Computed values

1. SnMgGe<sub>2</sub>N<sub>4</sub> in Cm, No. 8: GGA-PBEsol atomic volume 13.3 Å³ per atom
2. B1 sodium iodide: AM05 atomic volume 34.2 Å³ per atom [observed: volume 33.90 Å³/atom (diffraction)]
3. MgPbGe<sub>2</sub>N<sub>4</sub> in Cm, No. 8: GGA-PBE atomic volume 14.4 Å³ per atom
4. TiSiO4 in I-4: GGA-PBEsol atomic volume 20.6 Å³ per atom